Simulation summary

## monoclinic SrCCl (space group No. 12)
r2SCAN+rVV10 results
volume: 23.3 Å³/atom

## monoclinic TlBaOBr (space group No. 11)
r2SCAN+rVV10 results
volume: 27.3 Å³/atom

## orthorhombic indium chloride (InCl) (space group No. 63)
r2SCAN+rVV10 results
volume: 28.1 Å³/atom
lab value: InCl (P213): volume = 29.56 Å³/atom (diffraction)

## tetragonal cesium osmium boride (CsOs2B2) (space group No. 139)
r2SCAN+rVV10 results
volume: 20.6 Å³/atom

## Y2MgTe4 (space group Fd-3m)
DFT (r2SCAN) results
volume: 35.2 Å³/atom

## orthorhombic CaPdAl2 intermetallic (space group No. 63)
DFT (r2SCAN) results
volume: 20.0 Å³/atom

## PdInGa (space group F-43m)
DFT (PBEsol) results
volume: 19.4 Å³/atom

## orthorhombic Cu3TaTe2Se2 (space group No. 35)
HSE06+D3 results
volume: 23.1 Å³/atom

## orthorhombic MgPtAu intermetallic (space group No. 65)
DFT (r2SCAN) results
volume: 16.2 Å³/atom

## rhombohedral titanium tantalum tungsten boride (TiTaWB6) (space group No. 160)
DFT (r2SCAN) results
volume: 8.8 Å³/atom

## tetragonal cesium aluminum hydride (CsAlH4) (space group No. 141)
DFT (r2SCAN) results
volume: 19.0 Å³/atom

## tetragonal lanthanum cerium nickel oxide (La2CeNiO6) (space group No. 123)
r2SCAN+U results
volume: 14.2 Å³/atom

## rock-salt LaP (space group No. 225)
DFT (PBE) results
volume: 27.7 Å³/atom
lab value: volume = 27.34 Å³/atom (diffraction)

## tetragonal ruthenium osmium silicide (Ru3OsSi2) (space group No. 123)
DFT (r2SCAN) results
volume: 12.8 Å³/atom

## CuMg2O2Cl (space group R-3m)
DFT (r2SCAN) results
volume: 13.8 Å³/atom

## tetragonal scandium niobium oxide (ScNbO4) (space group No. 88)
DFT (r2SCAN) results
volume: 11.9 Å³/atom